Computed values

formula & symmetry & system & functional & result & measured \\
\hline
HfNi₂Sb & P6₃/mmc & -1.5% (112̄0) biaxial strain & PBE & a 4.185 Å; unit cell dimension c 8.144 Å; D_calc 11.07 g cm⁻³; mean distance to the closest neighbouring atom 2.567 Å; shortest Hf–neighbor distance in the first coordination shell 2.707 Å; longest center-to-vertex distance in the Hf coordination polyhedron 3.195 Å & - \\
stannite Cu₂ZnGeTe₄ & - & +1.5% strain applied along the [001] axis & PBEsol & a 5.957 Å; unit cell dimension c 12.03 Å; D_calc 6.032 g cm⁻³; mean distance to the closest neighbouring atom 2.560 Å; shortest Te–neighbor distance in the first coordination shell 2.530 Å; longest center-to-vertex distance in the Te coordination polyhedron 2.649 Å & unstrained Cu2ZnGeTe4 (stannite, I-42m): density = 6.067 g/cm³ (300 K, X-ray); unstrained Cu2ZnGeTe4 (I-42m): a = 5.999, c = 11.918 Å (powder X-ray diffraction) \\
Co3InSnS2 & R-3m & +1.5% biaxial strain in the (11-20) plane & PBE & a 5.353 Å; unit cell dimension c 13.83 Å; D_calc 6.968 g cm⁻³; mean distance to the closest neighbouring atom 2.321 Å; shortest Sn–neighbor distance in the first coordination shell 2.631 Å; longest center-to-vertex distance in the Sn coordination polyhedron 2.677 Å & unstrained Co3InSnS2 (rhombohedral, R-3m): a = 5.319 Å \\
ReSTe & R3m & at 2 gigapascals & PBE+D3(BJ) & a 3.208 Å; unit cell dimension c 19.28 Å; D_calc 10.02 g cm⁻³; mean distance to the closest neighbouring atom 2.491 Å & - \\